Simulation summary

* Mn2Fe3Co2 (space group I4mm): MEAM (force field) volume 11.7 Å^3/atom
* TaFeNi2 (space group Amm2): EAM (force field) (remark: without LO-TO splitting) highest-frequency Γ mode without LO–TO splitting 284 cm^-1
* Mg2Y6N (space group Fm-3m): PBEsol E_form -0.41 eV atom⁻¹
* Zn2Hg4SSe5 (space group P3m1): PET-MAD-S 1.6+D3(BJ) (machine-learned potential) (remark: without LO-TO splitting) highest-frequency Γ mode without LO–TO splitting 305 cm^-1
* Sc5Sb4Se (space group I4/m): PET-OMAD-S (machine-learned potential) (remark: without LO-TO splitting) highest-frequency Γ mode without LO–TO splitting 233 cm^-1
* CdZnPbSe4 (space group I-4): PET-OMat-S (machine-learned potential) G_Hill 14.18 GPa, Young's modulus (Voigt–Reuss–Hill average) 35.67 GPa, stiffness matrix element C11 35.70 GPa, stiffness matrix element C12 19.81 GPa, stiffness matrix element C13 18.72 GPa, stiffness matrix element C33 34.91 GPa
* CsO3Cl (space group R3m): SCAN conduction-band effective mass 1.38 mₑ
* TaWMo2S8 (space group Cm), -3.6% isotropic strain within the (100) plane: GFN1-xTB (tight binding) calculated band-gap energy 0.00 eV
* CaMgTi4O8 (space group Amm2): r2SCAN volume 10.2 Å^3/atom
* Co2B (space group I4/mcm), +2.4% biaxial strain in the (001) plane: HSE06 calculated band-gap energy 0.00 eV [measured: unstrained Co2B (I4/mcm): band gap 0 eV (a metal, no gap)]
* CoTeCl (space group P-1), on the lattice of CoSeCl: HSE06 (remark: doubtful) conduction-band effective mass 0.85 mₑ
* Ag4Pt3 (space group Imm2): GAM (remark: doubtful: it includes the strain energy of another functional's geometry) E_form 0.10 eV atom⁻¹
* Sr2Pt4Si3 (space group I-4m2), -3% biaxial strain in the (100) plane: HSE06 calculated band-gap energy 0.00 eV
* HfCuF6 (space group P-3): optB88-vdW max. atomic spin moment ms 0.857 Bohr magnetons
* NaLiNb2S4 (space group P-3m1): r2SCAN E_form -1.49 eV atom⁻¹
* Sc3Pt4Zn2 (space group C2/m): r2SCAN+rVV10 E_form -1.05 eV atom⁻¹
* Mg2GaAl3O8 (space group R3m), +2.4% biaxial strain in the (10-10) plane, other dimensions held: G0W0+BSE index of refraction n at a wavelength of 589 nm accounting for electron-hole attraction 1.788
* Sr3HfSnO7 (space group I4mm): MACE-MPA-0 (machine-learned potential) bulk elastic modulus 130 GPa
* C10H10F6IN2P (space group C2/m), -0.5% isotropic strain within the (100) plane: r2SCAN+D3(BJ) volume 11.7 Å^3/atom [measured: unstrained C10H10F6IN2P (C2/m): volume 12.51 Å³/atom (240 K, diffraction)]
* CdHg3Zn3Te7 (space group R3m), -2.4% isotropic strain within the (0001) plane: Stillinger-Weber (force field) volume 30.5 Å^3/atom
* wurtzite MgSe (space group P63mc), ε_[11-20] = -1.5%, uniaxial: GLLB-SC calculated minimum direct band gap 5.040 eV [measured: unstrained MgSe (zinc blende, F-43m): band gap 4.05 eV (300 K)]
* La2NiSn (space group Pnma): r2SCAN volume 28.1 Å^3/atom
* Sr2WO4 (space group I4/mmm): MACE-MPA-0 (machine-learned potential) stiffness matrix element C44 46.79 GPa, Poisson's ratio νH in the Hill approximation 0.307, longitudinal sound speed in the polycrystalline material 5.316 km s⁻¹, transverse elastic wave velocity in the polycrystal 2.805 km s⁻¹, Debye characteristic temperature from elastic data 379.9 K
* WCoSi (space group F-43m): r2SCAN volume 14.0 Å^3/atom